First-principles data

At the r2SCAN level, Ca$_{3}$Ga$_{2}$Ti$_{3}$O$_{12}$ [Ia$\bar{3}$d] (remark: without LO-TO splitting) shows an ω$_{max}$(Γ) of 862 cm-1.

According to r2SCAN, CrB-type SrSi [Cmcm] has a mass density of 3.47 g cm⁻³, an E$_{hull}$ (compound itself excluded from the hull) of -50 meV per atom, a cohesive energy (E$_{coh}$) of 3.78 eV atom⁻¹ and a density of states at the Fermi level of 0.28 per eV per atom. Experiment gives it a density of 3.47 g/cm³ (CrB type (CaSi isotype), single crystal, X-ray density).

At the HSE06 level, FeCoP$_{5}$S [C2/m] shows a calculated smallest direct gap of 0.36 eV.

According to r2SCAN, ZrVP [Pnma] has a solar absorptance of a flat surface of 43 %, a LSPR quality factor −ε′/ε″ (λ = 450 nm) of 0.00, a reflectivity R(λ = 450 nm) of 50 % and an absolute reflectance anisotropy between polarizations at 450 nm of 3 points.

At the PBE level, LiHf$_{2}$N$_{3}$ [Cmcm] shows a magnetic moment per atom of 0.00 μB per atom.

According to r2SCAN+rVV10, CaSeO3 [P21/m] has an atomic volume of 13.5 Å³ per atom.

According to G0W0@r2SCAN (with r2SCAN's spin-orbit coupling added), NaScAs$_{2}$O$_{7}$ [C2] has a calculated E$_{g}$^dir (G0W0+SOC) of 7.03 eV and a calculated energy difference between the lowest direct and fundamental quasiparticle gaps (G₀W₀ including spin–orbit coupling) of 0.04 eV.

At the r2SCAN+rVV10 level, ScRhGe [Pnma] shows a magnetic moment per atom of 0.00 μB per atom.

According to r2SCAN+rVV10, from the optical spectrum, Ag$_{4}$VO$_{4}$ [I$\bar{4}$] has a conduction-electron plasma energy of 1.94 eV.

According to r2SCAN, K$_{5}$Li$_{5}$Sb$_{2}$ [R$\bar{3}$m] has an atomic volume of 40.2 Å³ per atom.

According to r2SCAN, from the Fermi surface, TiV2Re [Fm-3m] has a ⟨ħω_p⟩ of 6.20 eV.

At the r2SCAN+rVV10 level, CaMgSi [F-43m] shows an atomic volume of 25.3 Å³ per atom. Experimentally, CaMgSi (Pnma) has a volume of 22.93 Å³/atom (296 K, diffraction).